First-principles data

| Formula | Symmetry | Case | Functional | Cell volume per atom [Å3/atom] | experiment |
|---|---|---|---|---|---|
| B<sub>4</sub>NP<sub>2</sub>As | P3m1 | pressurized to 7.5 GPa | GFN1-xTB (tight binding) | 10 | - |
| Ag<sub>7</sub>Pb | Fm-3m | - | DFT-LDA | 17 | - |
| ZnSiO<sub>3</sub> | Ibam | uniaxial [001] strain of -1% | DFT (PBEsol) | 14 | unstrained ZnSiO3 (C2/c): volume = 11.05 Å³/atom (diffraction) |
| MgZn<sub>7</sub>S<sub>5</sub>Se<sub>3</sub> | P3m1 | - | r2SCAN meta-GGA | 21 | - |
| FePt<sub>2</sub>Ga | I4/mmm | - | r2SCAN meta-GGA | 14 | - |
| CSe<sub>2</sub> | P4<sub>2</sub>/mnm | pressurized to 1 GPa | DFT-LDA | 24 | - |
| Rb<sub>2</sub>K<sub>2</sub>AuBr<sub>2</sub>Cl | P2/m | - | PET-OMat-S (machine-learned potential) | 40 | - |
| Mg<sub>6</sub>Zn<sub>3</sub>HgS<sub>2</sub>Te<sub>8</sub> | Cm | (100) biaxial strain, ε = -2% | DFT (PBEsol) | 29 | - |
| Nb<sub>3</sub>Ru<sub>4</sub>Zn | R-3m | - | r2SCAN meta-GGA | 15 | - |
| zinc-blende CdS | - | - | SCAN | 25 | volume = 24.81 Å³/atom (diffraction) |
| Bi<sub>2</sub>ScS<sub>4</sub>I | C2/m | - | DFT (PBEsol) | 25 | - |
| Fe4IrAl5 | P4/mmm | - | PET-OMat-S (machine-learned potential) | 12 | - |